First-principles data

formula  space group  case  theory  result  experimental value
Ca2MgAsClI2  Pm  -  HSE06 hybrid DFT  calculated smallest direct gap 1.933 eV  -
cesium palladium bromide (CsPdBr3)  C2/m  biaxially strained by +4.5% in the (100) plane, cell otherwise fixed  HSE06 hybrid DFT  calculated smallest direct gap 2.653 eV  -
CsBa2O6At  R-3  -  HISS  calculated smallest direct gap 4.494 eV; hole mass (harmonic mean over directions) 1.647 m_e; shear modulus (Hill average) 19.10 GPa; Young's modulus (Hill average) 50.51 GPa; elastic constant C11 94.76 GPa; elastic constant C12 44.42 GPa  -
InGa4N5  R3m  -  HSE06 hybrid DFT  calculated smallest direct gap 1.799 eV  InGa4N5 (alloy, P63mc): band gap 2.58 eV (film, 51 nm, band-edge photoluminescence peak)